HSE06 gives Mg4ZrN4 [P-1] a calculated bandgap energy of 2.43 eV.

r²SCAN gives LaIrCu intermetallic [Pnma] a mean formation energy of a set of vacancies of 1.51 eV.

r²SCAN predicts that layered lithium manganese(III) oxide has a volume per atom of 9.2 Å³/atom. Measurements on LiMnO2 (Pmmn) find a volume of 9.26 Å³/atom (diffraction).

r²SCAN gives FeCo$_6$Al$_3$ intermetallic [P2$_1$/m] a volume per atom of 11.5 Å³/atom.